Computed values

1. tetragonal SrC2 (space group I4/mmm): r²SCANh calculated minimum vertical gap between the valence and conduction bands 3.58 eV
2. BaNd2ZnO5 (space group I4/mcm): HSEsol (remark: 4f levels left out) calculated minimum vertical gap between the valence and conduction bands 4.68 eV
3. chalcopyrite-type ZnGeP2, at the r²SCAN equilibrium geometry: LC-ωPBE calculated minimum vertical gap between the valence and conduction bands 6.32 eV; vs lab value: smallest direct gap 2.37 eV (chalcopyrite, 300 K, A transition, pseudodirect material)
4. cristobalite-type BPO4 (space group I-4): vdW-DF3-opt2 calculated minimum vertical gap between the valence and conduction bands 7.59 eV
5. brownmillerite Ca2Fe2O5: r²SCANh calculated minimum vertical gap between the valence and conduction bands 2.76 eV
6. Li2In2SiSe6 (space group Cc): HSE06+D3 calculated minimum vertical gap between the valence and conduction bands 2.43 eV; vs lab value: band gap 2.54 eV (powder)
7. PrScO3 (space group Pnma), on the r2SCAN structure: PBE0 (remark: 4f levels left out) calculated minimum vertical gap between the valence and conduction bands 6.84 eV; vs lab value: band gap 4.74 eV
8. SmScO3 (space group Pnma): PBE0 (remark: 4f levels left out) calculated minimum vertical gap between the valence and conduction bands 7.02 eV; vs lab value: SmScO3 (Pnma): band gap 5.55 eV (film, ellipsometry)
9. cubic Gd2O3: revPBE calculated minimum vertical gap between the valence and conduction bands 3.23 eV; vs lab value: Gd2O3 (C2/m): optical gap 5.1 eV (roughly, at an unstated temperature, by electron energy-loss spectroscopy, on a thinned polycrystal)
10. zinc-blende BeSe (space group F-43m), on the r2SCAN structure: HISS calculated minimum vertical gap between the valence and conduction bands 5.95 eV; vs lab value: smallest direct gap 5.5 eV (zincblende, direct gap at zone centre)
11. BiCuOSe (space group P4/nmm): HSE06+D3 calculated minimum vertical gap between the valence and conduction bands 1.55 eV
12. zinc-blende GaP (space group F-43m), on the r2SCAN structure: G0W0@r²SCAN calculated minimum vertical gap between the valence and conduction bands 2.89 eV; vs lab value: smallest direct gap 2.77 eV (E0 transition)